Simulation summary

At the DFT-LDA level, Cu3Au-type Pt3Sn (at 2 GPa) shows a mean atomic volume of 15.6 Å³/atom. Experimentally, Pt3Sn (Pm-3m) at ambient pressure has a volume of 16.00 Å³/atom (diffraction).
At the DFT (PBE) level, alpha-CoSO4 (spins alternating (001) planes) shows a mean atomic volume of 11.6 Å³/atom. Experimentally, CoSO4 (Pnma) has a volume of 11.45 Å³/atom (diffraction).
At the rVV10 level, the iridium nickel silicide IrNi2Si6 (#164) shows a mean atomic volume of 14.5 Å³/atom.
According to DFT-LDA, Sn3Ge4Si3 (Cm) has a mean atomic volume of 23.9 Å³/atom.
At the DFT (PBE) level, the lead cadmium tin telluride Pb3CdSn2Te6 (#38) (-3% biaxial strain in the (100) plane) shows a mean atomic volume of 31.6 Å³/atom.
At the DFT (PBE) level, SnGeO4 (#65) (-0.75% uniaxial strain along [010]) shows a mean atomic volume of 11.1 Å³/atom.
According to PET-OMAD-S (machine-learned potential), Ge3Sn (#115) (+1.2% uniaxial strain along [110]) has a mean atomic volume of 25.7 Å³/atom.
According to MACE-MPA-0 (machine-learned potential), the ruthenium cobalt silicide RuCo2Si6 (#164) has a mean atomic volume of 13.7 Å³/atom.
According to PET-OMAD-S (machine-learned potential), the tin germanide SnGe (#156) has a mean atomic volume of 28.6 Å³/atom.
At the SevenNet-0 (machine-learned potential) level, TaSbO5 (#6) (+1.6% biaxial strain in the (100) plane) shows a mean atomic volume of 14.4 Å³/atom.
According to MEAM (force field), FeCoNi (Imm2) (+2% uniaxial strain along [100]) has a mean atomic volume of 11.4 Å³/atom.
According to PBE+D3(BJ), W4S3Se5 (#156) has a mean atomic volume of 18.9 Å³/atom.